Calculated properties

The (111) facet of cubic strontium fluoride (space group Fm-3m) (16.6 Å thick) was studied in r²SCAN, where its average nearest-neighbor distance equals 2.499 angstrom, its film thickness measured between the outermost atomic centers equals 15.00 angstrom and its separation of the closest pair of atoms equals 2.490 angstrom.
Within GGA-PBEsol, the (11-20) facet of TaNbC₂ (space group P-6m2) (5.5 Å thick) is found to have a surface energy per unit area of 2.31 J/m2.
In experiments on SnO2 (P42/mnm), the ionisation energy is 7.9 eV (valence band maximum relative to vacuum). The (100) facet of cassiterite (tin dioxide) (11.9 Å thick) was studied in PBEsol+D3, where its IP equals 7.87 eV.
Within DFT-LDA, V_Ca⁰ in CaAl₂Si₂ (space group P-3m1) (biaxially strained by +1% in the (0001) plane, supercell of 30 atoms, pure-element chemical potentials) (remark: doubtful: it includes the strain energy of another functional's geometry) is found to have an energy of formation of 3.78 eV.
Within HSEsol, a 2D form of MnFeSSe (space group Pmm2) (1-layer) (remark: doubtful: the cells may be in different spin or electronic states, so their differences needn't come from the stated change) is found to have a largest single-site spin moment (m_max) of 2.429 Bohr magnetons.
The (010) facet of In₂GaSb₂As (space group Cm) (4.5 Å thick) was studied in r²SCAN (remark: doubtful: it includes the strain energy of another functional's geometry), where its surface energy per unit area equals 0.41 J/m2.
Within EAM (force field), the (110) surface of B2 NiAl (space group Pm-3m) (14.2 Å film) is found to have a surface energy per unit area of 1.89 J/m2.
Cd2ZnS2Se (space group I-4m2) was studied in HSE06@PBE, where its computed minimum direct band gap equals 1.902 eV.
As measured, BaSnO3 (Pm-3m) has a longitudinal speed of sound of 6150 m/s, or 6.15 km/s (cubic perovskite), a transverse speed of sound of 3.82 km/s (polycrystal, 95% dense, 295 K, ultrasonic pulse-echo) and a Debye temperature of 497 K (single crystal, calorimetric, flux-grown, undoped). cubic BaSnO3 (space group Pm-3m) was studied in DFT-LDA, where its longitudinal wave speed cL in a polycrystal equals 6.423 km/s, its vt (polycrystal) equals 3.759 km/s and its θD from elastic constants equals 520.1 K.
A neutral Cu vacancy (3-fold site) in Cu2SnMoS6 (space group R3) (30-atom cell) was studied in RPBE, where its electronic DOS in a window of about ±0.4 eV centered on the Fermi energy equals 0.408 states/eV per atom.
Within GGA-PBEsol, LiMg₂ (space group P-3m1) is found to have an electronic DOS in a window of about ±0.2 eV centered on the Fermi energy of 0.439 states/eV per atom.
The (110) facet of Sc₄InN₅ (space group I4/mmm) (6.8 Å thick) was studied in r²SCAN, where its average nearest-neighbor distance equals 2.206 angstrom, its film thickness measured between the outermost atomic centers equals 4.635 angstrom and its separation of the closest pair of atoms equals 2.176 angstrom.
Within r²SCAN, Ta_W (site 1 of 2) in W₃MoSi₈ (space group Cmmm) (1-in-9 replacement) is found to have an electronic DOS in a window of about ±0.4 eV centered on the Fermi energy of 0.168 states/eV per atom.
Si_Ga (site 1 of 3) in Ga₃Al₂As₅ (space group Cm) (1-in-9 replacement) was studied in r²SCAN, where its unit-cell edge length a equals 7.002 angstrom, its b equals 4.015 angstrom, its c equals 16.43 angstrom, its mean dopant-site bond length (CN = 4) equals 2.409 angstrom and its relative change in volume per atom equals 0.245 %.
The (100) facet of TaNiSi₂ (space group Pmn2₁) (6.1 Å thick) was studied in rev-vdW-DF2, where its electronic DOS in a window of about ±0.2 eV centered on the Fermi energy equals 0.573 states/eV per atom.
As measured, bulk PtSn4 (orthorhombic PtSn4 type, Ccce) has a band gap of 0 eV (metallic, no gap). Within r²SCAN, the (001) facet of PtSn₄ (space group Ccce) (6.4 Å thick) is found to have a computed band gap of 0.00 eV.